DFT results

Task: estimate the r2SCAN result for Dy3Hg5Tl (P63/mcm, no. 193).
Answer: volume 24.1 Å³/atom

Q: What does r2SCANh give for Ag8ScAs7Se16 (P-1)?
A: The volume is 22.2 Å³/atom.

Task: estimate the r2SCAN result for Heusler Rh2MnSn.
Answer: volume 15.3 Å³/atom
When it is measured, the volume is 15.27 Å³/atom (diffraction).

Task: estimate the r2SCAN result for SrPtSn (Pnma, no. 62).
Answer: volume 24.4 Å³/atom
Measurements on it find a volume of 23.97 Å³/atom (diffraction).

Task: estimate the r2SCAN result for Gd15LuBi16O48 (R3, no. 146).
Answer: volume 15.8 Å³/atom

Q: What does r2SCAN give for NbW (Cmmm, no. 65)?
A: The volume is 16.8 Å³/atom.

Q: What does r2SCAN give for AgZn2AlSe4 (I-42m, no. 121)?
A: The volume is 23.7 Å³/atom.

Task: estimate the r2SCAN result for ZrTi2Co3 (P4/mmm, no. 123).
Answer: volume 14.3 Å³/atom

Task: estimate the r2SCAN+rVV10 result for Na2UTe2O10 (C2/m, no. 12).
Answer: volume 13.6 Å³/atom

Task: estimate the r2SCAN+rVV10 result for K4Pt2C4H (Cm).
Answer: volume 21.4 Å³/atom

Q: What does r2SCAN give for Ho8NiCu8Pb7 (Fmm2, no. 42)?
A: The volume is 21.5 Å³/atom.

Q: What does HSE06+D3 give for InTe7S16 (R-3m, no. 166)?
A: The volume is 22.9 Å³/atom.

Task: estimate the HSEsol result for BaBi2O4 (C2/m).
Answer: volume 21.0 Å³/atom

Task: estimate the r2SCAN result for VMnCoGa (F-43m).
Answer: volume 12.3 Å³/atom

Q: What does r2SCAN+rVV10 give for PbTeSe3 (Pnma, no. 62)?
A: The volume is 27.7 Å³/atom.

Task: estimate the r2SCAN+rVV10 result for Zn3N2 (Ia-3).
Answer: volume 11.4 Å³/atom

Task: estimate the HSEsol result for Al35MoN36 (Cm, no. 8).
Answer: volume 10.3 Å³/atom

Task: estimate the r2SCAN result for MnNb31N32 (Pm-3m, no. 221).
Answer: volume 10.7 Å³/atom

Task: estimate the vdW-DF-cx result for 4H-SnSe2 (P63mc, no. 186).
Answer: volume 25.6 Å³/atom
As measured, SnSe2 (P-3m1) has a volume of 25.64 Å³/atom (diffraction).

Task: estimate the vdW-DF-cx result for scheelite-type SrMoO4 (I41/a).
Answer: volume 14.5 Å³/atom
In experiments on SrMoO4 (I41/a), the volume is 14.71 Å³/atom (diffraction).

Q: What does r2SCAN give for Hf4GaC2 (Cmcm)?
A: The volume is 15.7 Å³/atom.

Q: What does r2SCAN+rVV10 give for Cu2HgSiTe4 (I-4, no. 82)?
A: The volume is 27.6 Å³/atom.

Task: estimate the r2SCAN result for Cu6Cd3SnGe2S12 (I-42m, no. 121).
Answer: volume 20.2 Å³/atom

Task: estimate the PBEsol result for V2MoRu (Fm-3m, no. 225).
Answer: volume 13.5 Å³/atom

Task: estimate the r2SCAN result for Cd3SeS2 (Fdd2).
Answer: volume 26.5 Å³/atom

Task: estimate the r2SCAN result for keutschite (AgCu2AsS4).
Answer: volume 19.4 Å³/atom

Task: estimate the r2SCAN+rVV10 result for Ba5La3Ga4O16 (P1, no. 1).
Answer: volume 15.6 Å³/atom

Task: estimate the r2SCAN+rVV10 result for La4P3S (Cmmm, no. 65).
Answer: volume 27.0 Å³/atom

Task: estimate the HSE06+D3 result for Mg2HgTe3 (Cc, no. 9).
Answer: volume 32.5 Å³/atom

Task: estimate the r2SCAN result for LaTi2Ir3 (P6/mmm).
Answer: volume 18.4 Å³/atom

Task: estimate the r2SCAN result for Hf2Ni (C2/m, no. 12).
Answer: volume 18.1 Å³/atom
In experiments on Hf2Ni (I4/mcm), the volume is 17.95 Å³/atom (diffraction).

Task: estimate the r2SCAN+rVV10 result for Cu2GeSe2S (Cmc21, no. 36).
Answer: volume 20.1 Å³/atom